First-principles data

GGA-PBE gives Cu2ZnGeSe4 (I-4) (remark: doubtful: it includes the strain energy of another functional's geometry) an E_f of -0.31 eV atom⁻¹.
r2SCAN meta-GGA gives As substituting for Te (10-fold site) in K5Te3 (P-1) (1 in 12) (remark: doubtful: the moment doesn't fit the electron count, so bands are partly filled on this k-mesh) a net spin magnetic moment per cell of 2 μ_B and a highest spin magnetic moment among all atomic sites of 1.206 μ_B.
GGA-PBE predicts that In substituting for Zn in Mg3Zn2O5 (Immm) (1 in 10) has a unit cell dimension a of 3.061 angstrom, a unit-cell parameter b of 4.306 angstrom, a unit-cell parameter c of 15.31 angstrom, a mean distance between the dopant and its 6 nearest neighbours of 2.215 angstrom and a volume change per atom of 2.548 %.
GGA-PBEsol gives ZrAgGe (I4/mmm) a DOS within ~0.2 eV of EF of 0.285 states/eV per atom.
rev-vdW-DF2 gives the Ti2Hf2CN (010) surface (Cmmm, orthorhombic) (film thickness 7.6 Å) an E_vac − EF of 3.54 eV.
GGA-PBE gives the point defect Hg_Ga in GaInCu2O4 (P-3m1, trigonal) (1 of 4 replaced) a substitutional energy of 4.05 eV.
MACE-MPA-0 (machine-learned potential) predicts that NbZrHfTiO8 (Pmmm, orthorhombic) has an incompressibility of 205 GPa.
SCAN predicts that CrBr3 (R-3, rhombohedral) has a highest spin magnetic moment among all atomic sites of 2.973 μ_B. In experiments on it, the ordered moment is 2.74 μB (rhombohedral layered, for Cr, 6 K, neutron powder diffraction).
PBE+D3 gives the (0001) surface of beta-Ge3N4 (P63/m) (4.6 Å film) a conduction band minimum below the vacuum level of 5.70 eV.
r2SCAN+rVV10 predicts that a 2D slab of tetragonal BiOI (3-layer-thick film) has a conduction band minimum below the vacuum level of 4.74 eV.
GGA-PBEsol gives the point defect H_i⁰ in Al3GaO6 (Pm, monoclinic) (30-site supercell) a maximum host-atom displacement of 0.506 angstrom.
GFN1-xTB (tight binding) gives Ga5P4Sb (Imm2, orthorhombic) a cell volume per atom of 23.6 Å^3/atom.